DFT results

Compound	Symmetry	System	Theory	Remark	Result	experiment
orthorhombic InGa₄P₃As₂	Imm2, orthorhombic	-	PBEsol	-	volume 22.1 Å³ per atom	-
monoclinic Hf₂ZrTiSe₈	P2/m, monoclinic	two-dimensional (2D) nanosheet, N = 2 layers	HISS+SOC	-	calculated smallest direct gap 0.948 eV	-
tetragonal MgZn₂Al₂	I4/mmm, tetragonal	silver-for-zinc substitution (Ag_Zn), 1/10 substitution	r²SCAN	-	density of states within about 0.4 eV of the Fermi level 0.296 states/eV per atom	-
B5N3P2	Imm2	Zn substituting for B (next to 4 N), 1 in 35	optB86b-vdW	-	calculated widest gap near the Fermi level 0.234 eV; calculated gap between filled and empty levels 0.000 eV	-
ZrS2	C2/m	neutral Zr vacancy (site 1 of 2), 36-atom cell	r²SCAN	-	mean outward shift of the defect site's first shell of neighbours 0.290 Å; largest shift of a host atom 0.981 Å	-
monoclinic YLu₃W₄N₁₂	C2, monoclinic	-	AM05	doubtful: it includes the strain energy of another functional's geometry	energy of mixing from YWN3 and LuWN3 in the C2/c structure 5.407 meV/atom	-
β-Ta₂N	-	cadmium-for-tantalum substitution (Cd_Ta), 1/18 substitution	r²SCAN	-	substitution energy 3.27 eV	-
trigonal ZrTa₃V₈	P3m1, trigonal	-	WC	-	density of states within about 0.4 eV of the Fermi level 1.181 states/eV per atom	-
La4SOSe4	Amm2	-	HSE06	-	calculated band gap 1.16 eV	-
rhombohedral MgCdZn₂O₄	R3m, rhombohedral	-	HSE06	-	calculated widest gap near the Fermi level 1.955 eV; calculated gap between filled and empty levels 1.955 eV	-
monoclinic Hf₂SnSe₆	C2/m, monoclinic	two-dimensional (2D) nanosheet, 1 ML	r²SCAN	doubtful: it includes the strain energy of another functional's geometry	energy of formation -1.13 eV per atom	-
trigonal Pd₂NiSb₆	P3̄1m, trigonal	-	SCAN+rVV10	doubtful: it includes the strain energy of another functional's geometry	energy of formation -0.27 eV per atom	-
Co4Ni5	I4/mmm	(100) surface, 7.4 Å film	LDA	-	net moment 1.12 μB per atom	-
UPtGa5	P4/mmm	-	r²SCAN	not the ground state; doubtful	spin polarisation near the Fermi level 20.52 %; largest spin moment on one atom 2.073 μB	ordered moment 0.24 μB (for U, neutron diffraction)
SrRhZnIn	R3m	neutral Rh-on-In antisite, 32-atom cell, from the pure elements	r²SCAN	-	defect formation energy 0.72 eV	-
orthorhombic Nb₃WMo₂	Cmmm, orthorhombic	(100) surface plane, t_film = 9.0 Å	r2SCAN+SOC	-	density of states within about 0.2 eV of the Fermi level 0.840 states/eV per atom	-
CsPdBr3	C2/m	(010) surface, 16.1 Å film	HSE12+SOC	-	calculated smallest direct gap 3.214 eV	-
KNa2Au3AsP	R3m	-	HSE06	-	hole mass (harmonic mean over directions) 0.264 m_e; energy of mixing from KNa2Au3As2 and KNa2Au3P2 in the R-3m structure 0.538 meV/atom	-
tetragonal Ta₂Cr	I4/mmm, tetragonal	(001) surface plane, t_film = 4.8 Å	r2SCAN+rVV10	-	surface energy 3.07 J/m²	-
orthorhombic EuI₂	Pnma, orthorhombic	(001) surface plane, t_film = 8.2 Å	r²SCAN	-	surface energy 0.43 J/m²	-
tetragonal La₂Pd₄GaAs₃	P4̄m2, tetragonal	neutral gallium-on-lanthanum antisite defect (Ga_La), 30-atom cell, μi = μi(pure element)	r²SCAN	-	defect formation energy 4.58 eV	-
HfZr3P4	P3m1	neutral P vacancy (site 2 of 4), 32-atom cell	r2SCAN-L	-	density of states within about 0.4 eV of the Fermi level 0.378 states/eV per atom	-
monoclinic Ir₂MnTe₆	C2/m, monoclinic	(010) surface plane, t_film = 5.9 Å	HSE06	-	density of states within about 0.2 eV of the Fermi level 0.270 states/eV per atom; spin polarisation near the Fermi level 5.97 %; largest spin moment on one atom 4.383 μB	-
Ca4Al6O13	I-43m	Fe substituting for Al, 1 in 12	LDA	-	net spin moment of the cell 5 μB; largest spin moment on one atom 3.522 μB	-